DFT results

| crystal | symmetry | system | method | volume [Å³/atom] | measured |
|---|---|---|---|---|---|
| Si2CO6 | Imma | - | DFT (r2SCAN) | 12.4 | - |
| monoclinic LiLuO<sub>6</sub>WZn | #4 | - | r2SCANh | 11.0 | - |
| triclinic AuO<sub>2</sub>PSr<sub>3</sub> | #2 | no spin | DFT (r2SCAN) | 20.4 | - |
| orthorhombic GeMnO<sub>5</sub>Sr | #64 | - | r2SCAN+U | 11.4 | - |
| Mn5Si3B | P63/mcm | - | DFT (r2SCAN) | 11.4 | - |
| KTi2F7 | P2/m | - | r2SCAN+U | 13.3 | - |
| BeAl2VO6 | P21/c | - | r2SCAN+U | 8.7 | - |
| orthorhombic Au<sub>2</sub>HfPtSr | #59 | - | DFT (r2SCAN) | 23.2 | - |
| tetragonal GdTe<sub>2</sub> (gadolinium ditelluride) | #129 | - | DFT (r2SCAN) | 29.8 | - |
| monoclinic N<sub>3</sub>SiTa | #12 | - | DFT (r2SCAN) | 10.8 | - |
| orthorhombic NO<sub>2</sub>ScZr | #73 | - | r2SCAN+rVV10 | 12.5 | - |
| Mo2SiO5 | I41/amd | - | hybrid DFT (HSE06) | 12.3 | - |
| MgMn3CoNi3 | P4/nmm | - | DFT (r2SCAN) | 12.4 | - |
| orthorhombic Cl<sub>4</sub>Fe<sub>2</sub>O | #36 | - | r2SCAN+U+rVV10 | 21.7 | - |
| ZrO2 | P21/m | no spin | r2SCAN+rVV10 | 11.7 | ZrO2 (P21/c): volume 11.74 Å³/atom (diffraction) |
| orthorhombic BaPt<sub>5</sub>Sr<sub>3</sub> | #36 | - | DFT (r2SCAN) | 25.7 | - |